At the vdW-DF2 level, Sb substituting for Sn in Ti5Sn3 (P63/mcm) (1 in 12) shows a density of states within about 0.4 eV of the Fermi energy of 0.989 states/eV per atom.
At the HSE12 level, a sheet of YAsS4 (P-1) (1 layer) shows a calculated band gap E$_g$ of 3.20 eV.
According to hybrid DFT (HSE06), the neutral Zr vacancy (12-fold site) in Zr$_3$Ni$_2$Si$_4$ (#12) (27-atom cell) has a density of states within about 0.4 eV of the Fermi energy of 0.351 states/eV per atom.
At the hybrid DFT (HSE06) level, Pt substituting for Pd in B2 PdAl (Pm-3m) (1 in 16) shows a density of states within about 0.4 eV of the Fermi energy of 0.283 states/eV per atom.
According to DFT (r2SCAN), monoclinic disilver carbonate has a length of lattice vector a of 3.174 Å, a b-axis lattice constant of 9.658 Å, a unit-cell parameter c of 4.906 Å, a D$_{calc}$ of 6.101 g/cm3, an avg. NN distance r$_{NN}$ of 1.599 Å and a conventional-cell β of 93.61 degrees. Experimentally, it has a = 4.852, b = 9.549, c = 3.254 Å (295 K, synchrotron X-ray powder diffraction, on the paper's own axes) and a density of 6077 kg/m³ (298 K).
At the DFT (PBEsol) level, a neutral Se self-interstitial in Cd$_4$HgZnSe$_6$ (#156) (48-atom cell, from the pure elements) shows a formation enthalpy of 1.35 eV.
According to rVV10, a nanosheet of ErSCl (#59) (2 layers) (remark: doubtful: the run may have ended in a false, metastable or unconverged electronic or spin state) has an electron work function of 6.69 eV.
According to SevenNet-0+D3(BJ) (machine-learned potential), La4N2O3 (C2/m) (remark: without LO-TO splitting) has a highest-frequency Γ mode without LO–TO splitting of 554 cm^-1.
According to hybrid DFT (HSE06), a (100) slab of stannous sulfide (SnS) (#87) (11.1 Å film) has an E$_{surf}$ of 0.04 J m-2.
At the DFT (r2SCAN) level, a thin film exposing the (11$\bar{2}$0) face of TiCoAl$_2$ (about 8 Å thick (on the ordered crystal's own axes)) (remark: doubtful: the run may have ended in a false, metastable or unconverged electronic or spin state) shows a total magnetic moment per atom of 0.48 μB per atom.
At the DFT (PBEsol) level, Fe$_{11}$Si (010) (#65) (11.8 Å film) shows an E$_{surf}$ of 3.06 J m-2.
At the mBEEF level, a thin film exposing the (010) face of Y$_6$N$_5$F (about 10 Å thick ({110} on the underlying cubic axes), with In for the outermost Y) shows an electron work function of 4.50 eV.